When the (001) surface of TiO2 (space group Pnma) (18.0 Å film) is calculated with r²SCAN, the computed Eg^dir is 3.194 eV. In experiments on bulk TiO2 (anatase, I41/amd), the smallest direct gap is 3.5 eV.
We ran GGA-PBE on the (001) surface of Hf1 O4 W1 (space group P2_1/c, monoclinic) (t_film = 7.7 Å) and found that its computed Eg^dir is 0.241 eV.
When the (0001) surface of corundum-type In2O3 (space group R-3c) (7.3 Å film) is calculated with HSE06@PBE, the computed Eg^dir is 3.052 eV. As measured, bulk In2O3 (cubic bixbyite, Ia-3) has a band gap of 2.9 eV.
We ran HSE06@PBE on the (11-20) surface of ordered CdS0.8Se0.2 (space group R3m, rhombohedral) (t_film = 6.3 Å) and found that its computed Eg^dir is 2.505 eV.
When a (100) film of Mg4ZnO5 (about 9 Å thick ({211} on the underlying cubic axes)) is calculated with HSE, the computed Eg^dir is 1.215 eV.
When the (100) surface of Al1 N6 Sc5 (space group C2/m, monoclinic) (t_film = 6.7 Å) is calculated with PW91, the computed Eg^dir is 0.468 eV.
We ran LDA on a sheet of InS (space group P63/mmc) (4 layers) and found that its computed Eg^dir is 0.930 eV. Experimentally, bulk InS (Pnnm) has a smallest direct gap of 2.45 eV (single crystal, 290 K, electroreflectance).
When a free-standing 2D crystal of ordered GeSe0.5Te0.5 (space group P2_1/m, monoclinic) (2 monolayers) is calculated with HSE06@PBE, the computed Eg^dir is 1.192 eV.
When the (0001) surface of α-quartz SiO2 (space group P3121) (7.4 Å film) is calculated with GGA-PBE, the computed Eg^dir is 3.534 eV. Experiment gives bulk SiO2 (P42/mnm) an optical gap of 8.75 eV (single crystal, 290 K, optical absorption threshold).
We ran HSE on a (110)-oriented slab of gallium monophosphide (thickness ~8 Å, N replacing the outermost P atoms) and found that its computed Eg^dir is 0.762 eV.
When the (010) surface of S2 Sn1 Sr1 (space group P2_1/c, monoclinic) (t_film = 17.5 Å) is calculated with GGA-PBEsol, the computed Eg^dir is 1.376 eV.
We ran HSE06@PBE on a sheet of Sn2SSe (space group Pmc21) (3 layers) and found that its computed Eg^dir is 1.510 eV.